DFT results

## tetragonal BaO$_{2}$, -1.2% biaxial strain in the (001) plane
PBE0@PBE results
computed smallest direct gap: 4.721 eV

## zinc-blende ZnSe [F$\bar{4}$3m, No. 216]
rSCAN results
computed smallest direct gap: 1.845 eV
experiment: band gap 2.6 eV (300 K)

## scheelite-type BaWO$_{4}$
DFT (LDA) results
computed smallest direct gap: 4.692 eV

## Li$_{2}$CN$_{2}$ [I4/mmm, No. 139], +5.4% shear strain between [100] and [001]
GW (G0W0@PBE) results
remark: doubtful: the step to a band edge, which was taken from another method's bands, may not hold here
computed smallest direct gap: 5.946 eV

## antifluorite Na$_{2}$S [Fm$\bar{3}$m, No. 225], +1% biaxial strain in the (001) plane
HSE06@PBE results
computed smallest direct gap: 3.427 eV

## ordered In$_{0.5}$Sc$_{0.5}$N [P$\bar{4}$m2, No. 115], on the lattice of InGaN2
B3LYP results
computed smallest direct gap: 3.887 eV

## antiperovskite Sr$_{3}$NBi
HSE06@PBE results
computed smallest direct gap: 1.129 eV
experiment: band gap 0.89 eV (powder, diffuse reflectance)

## cubic GaP, at 1 GPa
HSE06@PBE results
computed smallest direct gap: 2.892 eV
experiment: GaP (F-43m) at ambient pressure: smallest direct gap 2.78 eV (298 K, at zone centre)

## Ba$_{2}$CuO$_{2}$Cl [R$\bar{3}$m, No. 166]
DFT-PBEsol results
computed smallest direct gap: 2.290 eV

## LiH [Fm-3m]
GW (G0W0@PBE) results
computed smallest direct gap: 4.828 eV

## Al$_{3}$PAs$_{2}$ [P3m1, No. 156]
vdW-DF-C09 results
computed smallest direct gap: 2.187 eV

## CuAu-ordered GaP$_{0.5}$As$_{0.5}$ [P$\bar{4}$m2, No. 115]
PBE0@PBE results
computed smallest direct gap: 2.606 eV
experiment: GaP0.5As0.5 (alloy, F-43m): smallest direct gap 2.04 eV (polycrystal, 1e+17 carriers per cm³, 300 K, electroreflectance)

## KTaO3 [Pm-3m], +1.5% biaxial strain in the (001) plane
HSE06@PBE results
computed smallest direct gap: 4.485 eV
experiment: unstrained KTaO3 (Pm-3m): smallest direct gap 4.35 eV (single crystal, spectroscopic ellipsometry)

## zinc-blende BP [F-43m], at 6 GPa
hybrid DFT (HSE06) results
computed smallest direct gap: 4.411 eV
experiment: BP (F-43m): smallest direct gap 4.25 eV (film, photo- and electroreflectance)

## rock-salt SrS
GW (G0W0@PBEsol) results
computed smallest direct gap: 4.372 eV
experiment: smallest direct gap 4.83 eV (NaCl type, single crystal, 2 K, direct gap at X point)

## cubic ZnS, at 2.5 GPa
GW (G0W0@PBEsol) results
computed smallest direct gap: 3.501 eV
experiment: ZnS (F-43m) at ambient pressure: band gap 3.7 eV (295 K, optical transmission)

## zinc-blende AlAs, at 1 GPa
GW (G0W0@PBEsol) results
computed smallest direct gap: 3.021 eV
experiment: AlAs (F-43m) at ambient pressure: smallest direct gap 3.02 eV (at room temperature)

## YScGaN$_{3}$ [P3m1, No. 156]
PBE0 results
computed smallest direct gap: 3.682 eV

## argutite (GeO$_{2}$), +0.5% biaxial strain in the (001) plane
optB86b-vdW results
computed smallest direct gap: 1.414 eV
experiment: unstrained GeO2 (rutile, P42/mnm): band gap 4.68 eV (10 K, optical absorption)

## CaSb$_{2}$O$_{6}$ [P$\bar{3}$1m, No. 162], on the lattice of PbSb2O6
PBE0@PBE results
computed smallest direct gap: 5.401 eV

## CdBeSSe [P3m1, No. 156]
HSEsol results
computed smallest direct gap: 2.868 eV

## rock-salt MgO, at 3 GPa
PW91 results
computed smallest direct gap: 4.472 eV
experiment: MgO (Fm-3m) at ambient pressure: band gap 7.83 eV

## ordered ZnS$_{0.5}$Se$_{0.5}$ [P$\bar{4}$m2, No. 115]
GW (G0W0@PBE) results
computed smallest direct gap: 2.672 eV

## perovskite KZnF$_{3}$
DFT-PBEsol results
computed smallest direct gap: 5.540 eV

## K2NiF4-type Ba$_{2}$SnO$_{4}$
DFT-PBEsol results
computed smallest direct gap: 3.127 eV

## cubic Mg$_{2}$Si, -1.6% biaxial strain in the (001) plane
hybrid DFT (HSE06) results
computed smallest direct gap: 2.693 eV
experiment: unstrained Mg2Si (Fm-3m): smallest direct gap 2.17 eV

## GeSiC2 [P-6m2], +1.5% shear strain between [11-20] and [0001]
PBE+D3 results
computed smallest direct gap: 1.671 eV

## SrMg$_{2}$As$_{2}$ [P$\bar{3}$m1, No. 164]
GW (G0W0@PBE) results
computed smallest direct gap: 2.399 eV

## 2H-SnS$_{2}$ [P$\bar{3}$m1, No. 164], -3% biaxial strain in the (0001) plane, other dimensions held
LDA (VWN) results
computed smallest direct gap: 1.715 eV
experiment: unstrained SnS2 (CdI2 type, P-3m1): smallest direct gap 2.88 eV (single crystal, forbidden direct transitions, optical absorption)

## ordered In$_{0.5}$Ga$_{0.5}$N [R$\bar{3}$m, No. 166], +3% uniaxial strain along [0001]
HSE06@PBE results
computed smallest direct gap: 1.578 eV
experiment: In0.5Ga0.5N (alloy, wurtzite, P63mc): band gap 1.75 eV (film, 295 K, optical absorption)

## Ga2AlSb3 [I-4m2]
DFT (LDA) results
computed smallest direct gap: 0.475 eV

## MgZn$_{2}$O$_{3}$ [I$\bar{4}$m2, No. 119], +1.5% uniaxial strain along [001]
B3LYP results
computed smallest direct gap: 3.566 eV
experiment: MgZn2O3 (alloy, P63mc): band gap 3.99 eV (film, optical transmission)